First-principles data

- hafnium oxide (No. 205): HSE06 V/N 11.5 A^3/atom [experiment: HfO2 (P21/c): volume = 11.53 Å³/atom (diffraction)]
- LaAgCuAl3 (P-6m2): r²SCAN ρ0 × λ (∥ c) 21.73 10⁻¹⁶ Ω m²
- ZrTi₂Pt₃Si₃ (No. 156), -1% biaxial strain parallel to (0001): PBEsol0 computed lowest direct band-gap energy E_dir 2.899 eV
- Rb₂LiAlF₆ (No. 164): PET-MAD-S 1.6 (machine-learned potential) frequency of the lowest Γ-point optical mode (negative values denote imaginary frequencies) 50.27 cm⁻¹
- HgZrF₆ (No. 148): PET-MAD-S 1.6 (machine-learned potential) (remark: doubtful: it relaxed to a cell whose proportions differ from the given one's by over 8%) c44 15.18 GPa, Poisson's ratio (Voigt–Reuss–Hill average) 0.145, longitudinal wave speed cL in a polycrystal 2.084 km/s, transverse acoustic velocity vT in polycrystalline form 1.343 km/s, Debye temperature ΘD from the average sound velocity 171.9 K
- K2PtCl6-type rubidium hexachlorotitanate: PBEsol B0 14 GPa
- CaScCu2Pb2 (P-3m1), +1% biaxial strain in the (0001) plane: r2SCAN+SOC average DOS within approximately ±0.2 eV of the Fermi level 0.399 states/eV per atom, average in-plane stress (σxx + σyy)/2 (tensile > 0) 1.185 GPa
- indium antimonide-I, -1.2% uniaxial deformation along [001]: PET-OMat-S (machine-learned potential) average κL at 300 K 11.24 W m⁻¹ K⁻¹, lattice thermal conductivity κ⊥ (normal to c) at 300 K 11.30 W m⁻¹ K⁻¹, κL along the c axis at 300 K 11.13 W m⁻¹ K⁻¹, lattice thermal conductivity (κxx + κyy + κzz)/3 at 300 K with one isotope per element 11.30 W m⁻¹ K⁻¹ [experiment: unstrained InSb (F-43m): thermal conductivity = 16.5 W/(m K) (300 K), thermal conductivity = 0.18 W/(cm K) (300 K), thermal conductivity = 16 W/(m K) (300 K, lattice part)]
- BaCa₃S₄ (No. 123), at 2 GPa: r²SCAN V/N 25.2 A^3/atom
- SbGa₃N₂As₂ (No. 156): MS-PBEl V/N 17.3 A^3/atom
- Zr₂O (No. 164): r²SCAN (remark: without LO-TO splitting) ω_max(Γ) 405 cm⁻¹
- MgZnO2 (Cmmm), at 3 GPa: LDA V/N 11.8 A^3/atom
- Zn2SnTe4 (I-4): r2SCAN+D3(BJ) (remark: without LO-TO splitting) ω_max(Γ) 200 cm⁻¹
- Al₅C₃N (No. 186), +1.5% biaxial strain parallel to (101̄0): r²SCAN V/N 11.5 A^3/atom [experiment: unstrained Al5C3N (P63mc): volume = 11.22 Å³/atom (diffraction)]
- Hf₂AlN MAX phase (No. 194): r2SCAN+rVV10 average DOS within approximately ±0.2 eV of the Fermi level 0.329 states/eV per atom
- Ti₂Cu₃Ga (No. 123), fixed Ti₂Ru₃Ga cell: rVV10 total magnetic moment per atom 0.18 μB per atom